## SbBN2 [P-3m1]
r2SCAN+rVV10 results
mean atomic volume: 14.0 A^3/atom

## SnGe2Te3 [P-3m1], ε_biax = -1% in the (0001) plane
PBEsol results
lattice parameter a: 4.209 Å
c: 10.54 Å
volumetric mass density: 6.640 g/cc
nearest-neighbor distance averaged over all atoms: 2.973 Å
smallest first-neighbour distance of tin: 3.106 Å
distance from tin to the furthest atom in its first coordination sphere: 3.106 Å

## cubic perovskite magnesium titanium trioxide
RPBE results
electron effective mass m*: 0.32 m₀

## SiC7 [P-43m], ε_biax = +2.4% in the (001) plane
PBE results
theoretical energy gap: 2.09 eV

## Li2RhAlO4 [P-3m1]
SCAN results
remark: doubtful
m_h* (harmonic average over directions): 7.855 m₀

## CdHg3Te4 [Cm]
Stillinger-Weber (force field) results
mean atomic volume: 33.8 A^3/atom

## SnPtS2Se2 [P3m1]
optB88-vdW results
remark: doubtful: it includes the strain energy of another functional's geometry
formation energy: -0.37 eV/atom

## trirutile magnesium ditantalate, at 16 GPa
PBEsol results
volumetric strain: -6.928 %

## Sc2InGaO6 [R3], -1% uniaxial strain along [0001]
revPBE results
remark: doubtful
m_h* (harmonic average over directions): 1.462 m₀

## PbSi4C5 [I-4]
PBEsol results
m_h* (harmonic average over directions): 0.485 m₀

## WReO6 [P4/mmm], uniaxial [001] strain of +3%
PBEsol results
theoretical energy gap: 0.00 eV

## GaAl2Sb3 [Imm2], +2% uniaxial strain along [010]
PBE results
electron effective mass m*: 0.04 m₀

## Ti2Si3C5 [P3m1], uniaxial [0001] strain of -1%
HSE06 results
theoretical min. direct gap: 2.151 eV

## WReSe4 [P-6m2], at 2 GPa
HSEsol results
largest atomic spin magnetic moment: 0.714 μ_B

## Hg2Mn3O8 [C2/m]
WC results
electron effective mass m*: 1.49 m₀

## K5LiSe3 [P-62m]
PBEsol results
formation energy: -0.99 eV/atom

## Hf5Se6Te4 [P3m1]
SevenNet-0 (machine-learned potential) results
remark: doubtful: it includes the strain energy of another functional's geometry
formation energy: -1.14 eV/atom

## Sn2GeSi3N8 [C2], ε_biax = +1.6% in the (001) plane
PET-OMat-S (machine-learned potential) results
mean atomic volume: 12.1 A^3/atom

## Ag2CuAl [P3m1]
LDA results
remark: doubtful
average Fermi velocity: 9.261 10⁵ m/s

## α-LiBi
PBEsol results
volumetric mass density: 7.745 g/cc
nearest-neighbor distance averaged over all atoms: 3.154 Å
lattice parameter a: 3.307 Å
c: 4.232 Å
mean bond length between the Li site and its 12 nearest neighbours: 3.205 Å
experiment: density 7.43 g/cm³ (tetragonal, X-ray), a = 3.361, c = 4.24 Å (α, L1_0)

## graphite (C) [P63/mmc], +3% biaxial strain in the (0001) plane
r2SCAN+rVV10 results
theoretical energy gap: 0.00 eV
experiment: unstrained C (graphite, P63/mmc): band gap 0.0 eV (0 K)

## MgCd5S3Se3 [P3m1]
PBE results
formation energy: -0.73 eV/atom

## In2Au3Sn2 [C2/m]
PET-OMat-S (machine-learned potential) results
remark: doubtful: it relaxed to a cell whose proportions differ from the given one's by over 8%
Hill-averaged shear modulus G_H: 6.55 GPa
Young's modulus (Voigt–Reuss–Hill average): 18.85 GPa
ν_H: 0.438
longitudinal sound velocity v_l (polycrystalline): 2.416 km s⁻¹
shear sound speed (polycrystalline): 0.803 km s⁻¹
Debye characteristic temperature from elastic data: 93.40 K

## zirconium nitride bromide, isolated sheet, isotropic in-plane strain of +2%
LDA results
m_h* (harmonic average over directions): 1.606 m₀
energy relative to the unstrained structure: 10.57 meV atom⁻¹
mean in-plane 2D stress (positive = tensile): 4.300 N/m

## Cu2P2S7 [C2/m]
PBEsol results
N(E) within ~0.4 eV of E_F: 0.500 states/eV per atom

## Li2AuSb [F-43m]
PBEsol results
mean atomic volume: 17.2 A^3/atom
experiment: volume 16.71 Å³/atom (diffraction)

## RhCuAl4 [I422], uniaxial [110] strain of +2%
rSCAN results
N(E) within ~0.2 eV of E_F: 0.373 states/eV per atom

## half-Heusler yttrium palladium bismuthide
PBEsol results
mean atomic volume: 24.3 A^3/atom

## Ta2WC3 [C2/m], +2.4% uniaxial strain along [010]
PBEsol results
distance from tantalum to the furthest atom in its first coordination sphere: 2.231 Å
average lateral strain: -0.644 %

## B2AsSb [P-4m2], +1% biaxial strain in the (001) plane
r2SCAN results
mean atomic volume: 16.1 A^3/atom

## ScAlNb2O8 [C222], +2.4% biaxial strain in the (010) plane
PBEsol results
mean atomic volume: 12.4 A^3/atom

## HfSnS2Se2, isolated sheet
r2SCAN results
remark: doubtful
WF: 6.20 eV